DFT results

Formula, Symmetry, System, Theory, Remark, Result, experimental value
L10 PtNi, -, at 4 GPa, MEAM (force field), -, lowest optical-branch frequency at the BZ center (negative for an imaginary mode) 191.4 1/cm, -
defect chalcopyrite HgAl₂Te₄, -, at 2 GPa, optB88-vdW, doubtful, CBM effective mass 0.27 mₑ, -
MoTe₂, -, isolated sheet, r²SCAN, -, mean in-plane stiffness (2D Young's modulus) 81.91 N/m, -
CdGeO2, Pnma, -, LDA, -, CBM effective mass 0.76 mₑ, -
ZrSn₃S₄Se₄, P3m1, -, rev-vdW-DF2, -, a-axis lattice constant 3.750 Å; lattice constant c 24.11 Å; density 5.042 g cm⁻³; average distance from each atom to its closest neighbor 2.650 Å, -
hexagonal ZnTe, P6₃mc, +2.4% (0001) biaxial strain, PBE, -, "elastic strain energy 9.211 meV atom⁻¹; average in-plane normal stress (+ tensile, − compressive) 2.070 GPa", -
CoPt₃Ge₂Si₂, Pm, -, MACE-MPA-0 (machine-learned potential), without LO-TO splitting, highest Γ-point phonon frequency 345 1/cm, -
zinc-blende GaAs, F-43m, -3% uniaxial strain along [111], PET-OMAD-S (machine-learned potential), -, mean atomic volume 22.3 A^3/atom, unstrained GaAs (F-43m): volume = 22.59 Å³/atom (diffraction)
SrPbTi₂O₆, I-42m, "(110)-plane biaxial strain: +2.25%, cell clamped out of plane", PBE, -, average distance from each atom to its closest neighbor 2.147 Å; shortest Ti–neighbor distance in the first coordination shell 1.979 Å; longest Ti bond length in the first coordination shell 2.029 Å, -
GeIn₂Te₄, -, "isolated sheet, biaxially strained in plane by +1.5%", WC, -, electron work function 5.06 eV, -
SrCaRu₂O₆, I-42m, at 8 GPa, PBEsol, -, mean atomic volume 11.1 A^3/atom, -
Ni₃Ga, Pm-3m, -, PBEsol, -, elastic stiffness coefficient c12 175.3 GPa; elastic stiffness coefficient c44 128.5 GPa; maximum local spin moment 0.258 μB, "C12 = 123.2 GPa (rectangular parallelepiped resonance), C44 = 107.5 GPa (rectangular parallelepiped resonance)"